{"formula": "Al8N5P3", "sg": "P3m1", "xc": "LDA", "theoretical band gap [eV]": 0.0}
{"formula": "In5GaP6", "sg": "P31m", "xc": "r²SCANh", "theoretical band gap [eV]": 1.6}
{"formula": "Sc3In2P3N2", "sg": "C2/m", "xc": "PBEsol", "theoretical band gap [eV]": 0.0}
{"formula": "MoTa2Ti", "sg": "Fm-3m", "xc": "PBEsol", "theoretical band gap [eV]": 0.0}
{"formula": "RuMo2Ti", "sg": "Immm", "case": "lattice parameters set to TiV2Ru values", "xc": "AM05", "theoretical band gap [eV]": 0.0}
{"formula": "Na2ZnSiS4", "sg": "I-4", "xc": "HSE06", "theoretical band gap [eV]": 4.4}
{"formula": "TiTe2", "sg": "P63mc", "case": "biaxial ε∥ = +4.5%, (0001) plane", "xc": "N12-SX", "theoretical band gap [eV]": 0.0, "experiment": "unstrained TiTe2 (P-3m1): band gap = 0 eV (metallic, no gap)"}
{"formula": "Bi2Au2CaBa", "sg": "C2/m", "xc": "r²SCAN-L", "theoretical band gap [eV]": 0.0}
{"formula": "MgTi2Cr", "sg": "P4/mmm", "case": "on the lattice of MgTi2Mo", "xc": "optB88-vdW", "theoretical band gap [eV]": 0.0}
{"formula": "Pb5Sn3", "sg": "R3m", "xc": "HSE06", "theoretical band gap [eV]": 0.0}
{"formula": "SnNiF6", "sg": "R-3", "xc": "N12-SX", "theoretical band gap [eV]": 5.4}
{"formula": "polar orthorhombic HfO2", "sg": "Pca21", "case": "-4.5% axial strain in the [001] direction", "xc": "evGW0@r²SCAN", "theoretical band gap [eV]": 6.3, "experiment": "unstrained HfO2 (monoclinic, P21/c): band gap = 5.7 eV"}
{"formula": "ZnInScSe3", "sg": "Cmcm", "xc": "AM05", "theoretical band gap [eV]": 1.1}
{"formula": "SrGe2Br6", "sg": "C2/m", "xc": "GW (G0W0@HSE06)", "theoretical band gap [eV]": 4.0}
{"formula": "CoAsO4", "sg": "C2/m", "case": "at 6 gigapascals", "xc": "HSE06+D3(BJ)", "theoretical band gap [eV]": 4.3}
{"formula": "RuRh3", "sg": "Pm-3m", "case": "lattice parameters set to Rh3Co values", "xc": "TPSS", "theoretical band gap [eV]": 0.0}
{"formula": "CaSr2BaSe4", "sg": "Cmmm", "case": "biaxial ε∥ = -1.5%, (010) plane", "xc": "TPSSh", "theoretical band gap [eV]": 2.6}
{"formula": "HgPSeS2", "sg": "C2/m", "case": "lattice parameters set to ZnPSeS2 values", "xc": "r²SCAN+D3(BJ)", "theoretical band gap [eV]": 1.1}
{"formula": "PbSnTl2Te3", "sg": "Cm", "xc": "LC-ωPBE+SOC", "remark": "doubtful: it relaxed to a cell whose proportions differ from the given one's by over 8%", "theoretical band gap [eV]": 3.9}
{"formula": "AlPGeS", "sg": "P3m1", "case": "on the lattice of AlPSiS", "xc": "DD-RSH-CAM", "theoretical band gap [eV]": 1.9}
{"formula": "Al9NbTa2", "sg": "Fmmm", "xc": "HSE06", "theoretical band gap [eV]": 0.0}
{"formula": "In3AlSb3As", "sg": "Cm", "case": "-1% uniaxial strain along [100]", "xc": "B3PW91", "theoretical band gap [eV]": 0.9}
{"formula": "BaAg2SnS2Se2", "sg": "C2", "xc": "HSE06", "theoretical band gap [eV]": 1.0}
{"formula": "InSbS3", "sg": "Cmc21", "case": "+2.4% uniaxial strain along [010], other dimensions held", "xc": "HSE06+D3(BJ)", "theoretical band gap [eV]": 1.1}
{"formula": "CsRb2Br3", "sg": "P-3m1", "xc": "TPSS", "theoretical band gap [eV]": 4.7}
{"formula": "Al2ScLa", "sg": "Fm-3m", "case": "lattice parameters set to LaScZn2 values", "xc": "r²SCAN", "theoretical band gap [eV]": 0.0}
{"formula": "Na2Li2HfO4", "sg": "C2/m", "xc": "HSE06", "theoretical band gap [eV]": 4.9}
{"formula": "rutile-type IrO2", "case": "+2% strain along [100], no Poisson relaxation", "xc": "HISS", "theoretical band gap [eV]": 0.0, "experiment": "unstrained IrO2 (rutile, P42/mnm): band gap = 0 eV (metallic, no gap)"}
{"formula": "1T-HfS2", "sg": "P-3m1", "case": "+1% uniaxial strain along [1-100]", "xc": "GW (G0W0@HSE06)", "theoretical band gap [eV]": 2.2, "experiment": "unstrained HfS2 (1T, CdI2-type, P-3m1): band gap = 1.99 eV (300 K, optical absorption)"}
{"formula": "AuSr2O2Br", "sg": "R-3m", "xc": "BEEF-vdW", "theoretical band gap [eV]": 2.9}
{"formula": "Ag2RuSc3", "sg": "P4/mmm", "case": "+2% strain along [001], no Poisson relaxation", "xc": "rev-vdW-DF2", "theoretical band gap [eV]": 0.0}
{"formula": "In2Bi2SrBa3S10", "sg": "Cm", "xc": "HSE06", "theoretical band gap [eV]": 2.3}